{"compound": "WPt3Ni", "system": "(010) film, with a thickness of about 14 Å, orientation given in the ordered crystal's own axes", "method": "PBEsol", "a-axis length [Å]": 4.676, "b [Å]": 4.692, "mean nearest-neighbor separation [Å]": 2.641, "distance between the outermost atomic planes [Å]": 12.11}
{"compound": "Fr2NaAsBr6", "space_group": "Fm-3m, No. 225", "method": "r2SCAN", "a-axis length [Å]": 11.18}
{"compound": "Ti3NbAl2N2", "space_group": "P3m1, No. 156", "system": "manganese substituting for titanium (site 1 of 3), 1/12 substitution", "method": "r2SCAN", "a-axis length [Å]": 2.983, "unit cell dimension c [Å]": 13.78, "mean dopant-site bond length (CN = 3) [Å]": 2.132, "change in cell volume per atom [%]": -0.320}
{"compound": "Mg3Cd3Zn2O8", "space_group": "Amm2", "method": "PBEsol", "a-axis length [Å]": 3.141, "b [Å]": 6.317, "unit cell dimension c [Å]": 17.68}
{"compound": "3R-silver indium oxide", "system": "silicon substituting for silver, 1/7 substitution", "method": "r2SCAN", "a-axis length [Å]": 3.328, "unit cell dimension c [Å]": 18.73, "mean dopant-site bond length (CN = 2) [Å]": 1.643, "change in cell volume per atom [%]": 1.621}
{"compound": "Ti3CuZn2", "space_group": "P4/mmm, No. 123", "method": "r2SCAN", "a-axis length [Å]": 2.807, "unit cell dimension c [Å]": 11.29, "crystallographic density Dx [g cm⁻³]": 6.308, "mean nearest-neighbor separation [Å]": 2.722, "shortest interatomic distance [Å]": 2.681}
{"compound": "SrMgPdGe2", "space_group": "I-4m2", "system": "Ag substituting for Pd, 1 in 5", "method": "r2SCAN", "a-axis length [Å]": 4.332, "unit cell dimension c [Å]": 11.21, "mean dopant-site bond length (CN = 4) [Å]": 2.746, "change in cell volume per atom [%]": 1.124}
{"compound": "Pb3Sn2S2Se3", "space_group": "R3m, No. 160", "system": "bromine substituting for sulfur (next to 6 Pb), x_Br = 12.5%", "method": "r2SCAN", "a-axis length [Å]": 4.293, "unit cell dimension c [Å]": 52.66, "mean dopant-site bond length (CN = 6) [Å]": 3.187, "change in cell volume per atom [%]": 1.999}
{"compound": "Sr3InO", "space_group": "Pm-3m, No. 221", "method": "r2SCAN", "a-axis length [Å]": 5.201}
{"compound": "LaFeCN", "space_group": "P4/nmm, No. 129", "system": "cobalt substituting for iron, 1/8 substitution", "method": "r2SCAN", "a-axis length [Å]": 3.625, "unit cell dimension c [Å]": 7.412, "mean dopant-site bond length (CN = 4) [Å]": 2.092, "change in cell volume per atom [%]": -0.111}
{"compound": "PdTe2", "space_group": "P-3m1", "system": "I substituting for Te, 8.33% I", "method": "r2SCAN", "a-axis length [Å]": 4.069, "unit cell dimension c [Å]": 5.375, "mean dopant-site bond length (CN = 3) [Å]": 2.861, "change in cell volume per atom [%]": 2.330}
{"compound": "CdC4N2H4Cl2", "space_group": "C2/m, No. 12", "method": "r2SCAN", "a-axis length [Å]": 12.00, "b [Å]": 7.578, "unit cell dimension c [Å]": 3.775, "observed": "a = 11.962, b = 7.571 Å (single crystal, 295 K, single-crystal X-ray diffraction, on the paper's own axes)"}
{"compound": "L10 NiFe", "method": "r2SCAN", "a-axis length [Å]": 2.513, "unit cell dimension c [Å]": 3.535, "observed": "a = 2.533, c = 3.582 Å (tetrataenite, tetraauricupride type, primitive tetragonal cell, Z=1)"}
{"compound": "Na2MnZrSe4", "space_group": "P2/m", "method": "r2SCAN", "remark": "not the ground state", "a-axis length [Å]": 6.825, "b [Å]": 3.918, "unit cell dimension c [Å]": 7.237}
{"compound": "YPt5As", "space_group": "P4/mmm, No. 123", "system": "tin substituting for arsenic, 1/4 substitution", "method": "r2SCAN", "a-axis length [Å]": 4.091, "unit cell dimension c [Å]": 7.233, "mean dopant-site bond length (CN = 8) [Å]": 2.630, "change in cell volume per atom [%]": 1.586}
{"compound": "YSc2N3", "space_group": "Cmcm", "system": "As substituting for N (next to 2 Sc and 3 Y), 1 in 18", "method": "HSE06", "a-axis length [Å]": 11.68, "b [Å]": 6.470, "unit cell dimension c [Å]": 4.839, "mean dopant-site bond length (CN = 5) [Å]": 2.574, "change in cell volume per atom [%]": 4.753}